Computed values

SnF3 (space group R-3, rhombohedral) | r²SCAN with independent particles and HSE06's gap | IPA optical dielectric constant 2.60 | constringence 24.1 | spread in the absorption edge across light polarizations 0.14 eV | linear absorption coefficient at a wavelength of 589 nm 0.00 per μm
RbAlAs2 (space group Fmmm, orthorhombic) | r²SCAN+rVV10 | As EFG Vzz 24.12 10²¹ V/m² | As quadrupolar asymmetry parameter ηQ 0.02 | nuclear quadrupole resonance frequency of arsenic-75 90.7 MHz | CQ(⁷⁵As) 181.38 MHz
Ba2CdAs2 (space group Cmc21, orthorhombic) | HSE06 | cell volume per atom 32.8 A^3/atom; vs measured: volume = 32.18 Å³/atom (150 K, diffraction)
rubidium stannate (Rb2SnO3) (space group Cmcm, orthorhombic) | HSE06 | theoretical VBM–CBM gap 4.01 eV
KNb(BO3)2 (space group R-3, rhombohedral) | r²SCAN | formation energy per atom -2.68 eV/atom
Cs2CuVS4 (space group Fddd) | HSE06 | theoretical direct gap Eg^dir 2.63 eV
Lu2Cd3Sn3 (space group R-3m, rhombohedral) | r²SCAN+rVV10 | D_calc 9.44 g/cm3 | decomposition energy ΔEd (compound minus competing phases) 56 meV per atom | E_coh per atom 3.30 eV/atom | Fermi-level density of states 0.41 per eV per atom
Hf2NiH2 (space group I4/mmm, tetragonal) | r²SCAN | formation energy per atom -0.46 eV/atom